DFT results

WC run on AlB2N3(100) (space group No. 119), 6.8 Å thick film finished: conduction band minimum below the vacuum level = 4.02 eV
SevenNet-0 (machine-learned potential) run on NbTaLiNaO6 (space group No. 146) finished: Θ_D (elastic) = 434.5 K
r²SCAN run on Ge5C(11-20) (space group No. 156), 7.5 Å thick film finished: average nearest-neighbor distance ⟨d_NN⟩ = 2.203 Å, film thickness t from the outermost nuclear positions = 6.824 Å, smallest interatomic separation = 1.891 Å
PET-OMAD-S (machine-learned potential) run on D022 Al3Zr (space group No. 139), Hg_Al center (site 2 of 2), on 1 of 27 sublattice sites finished: substitution energy E_sub = 0.58 eV
rVV10 run on L10 PtCo(110), 3.8 Å thick film (remark: doubtful: it includes the strain energy of another functional's geometry) finished: surface energy = 2.24 J/m^2
PW91 run on Ge3Sn3Si2 (space group No. 8) (remark: doubtful: it includes the strain energy of another functional's geometry) finished: alloy formation enthalpy from the Cm parent compounds Ge3Si5 and Ge3Sn5 = 44.19 meV per atom
GGA-PBEsol run on CoReSi2(001) (space group No. 4), 14.0 Å thick film finished: workfunction = 4.47 eV
HSE06 run on Bi2Pb3Sb4Te12, freestanding sheet (remark: doubtful: it includes the strain energy of another functional's geometry) finished: alloy formation energy referenced to the corresponding PbBi2Te4 and PbSb2Te4 sheets = -1.766 meV per atom
GGA-PBEsol run on Zr2HfN3 (space group No. 164) finished: C33 = 442.3 GPa, C44 = 205.0 GPa, VRH Poisson's ratio = 0.250, isotropic aggregate V_P = 7.194 km/s, polycrystalline transverse sound velocity = 4.154 km/s, Θ_D (elastic) = 605.7 K
GGA-PBEsol run on orthorhombic NaO4Cl finished: mean atomic volume = 13.5 Å3/atom; vs experimental value: volume 13.58 Å³/atom (diffraction)
HSE06 run on alpha-GeSe (space group No. 62), freestanding sheet, 1-layer finished: conduction band minimum below the vacuum level = 3.21 eV; vs experimental value: GeSe (Pnma): electron affinity 4.27 eV (ionisation energy less the band gap)
PET-OMAD-S (machine-learned potential) run on Ga5SbP6 (space group No. 1) finished: mean atomic volume = 20.7 Å3/atom
r²SCAN run on HfZrSe3Te (space group P3m1), S substituting for Te, 1 in 4 (remark: doubtful: it includes the strain energy of another functional's geometry) finished: substitution energy E_sub = -1.28 eV
GGA-PBEsol run on In8PSb7 (space group P1), neutral P interstitial, 32-atom cell finished: calculated ε(lowest unoccupied) − ε(highest occupied) = 0.000 eV
LDA run on GeSb2Se2Te2 (space group R3m) finished: mean atomic volume = 27.3 Å3/atom
GGA-PBE run on 1T-HfSe2, freestanding sheet, 3 monolayers finished: ionization potential (IP) = 5.44 eV